TlBiS2 (R-3m): calculated and measured properties

Lattice constant c: calculated: vdW-DF-cx 21.93 Å; PBE0 22.34 Å; optB86b-vdW 22.02 Å; r²SCAN+D3 22.11 Å; PBEsol 21.71 Å; r²SCAN0 22.34 Å; r2SCAN 22.27 Å; LDA 21.3 Å; rVV10 22.19 Å; r²SCANh 22.3 Å; HSE06 22.3 Å; vdW-DF3-opt2 21.98 Å; PBE 22.33 Å; PBE+D3 22 Å | measured: 21.9 Å (x-ray diffraction); 21.872 Å (X-ray diffraction)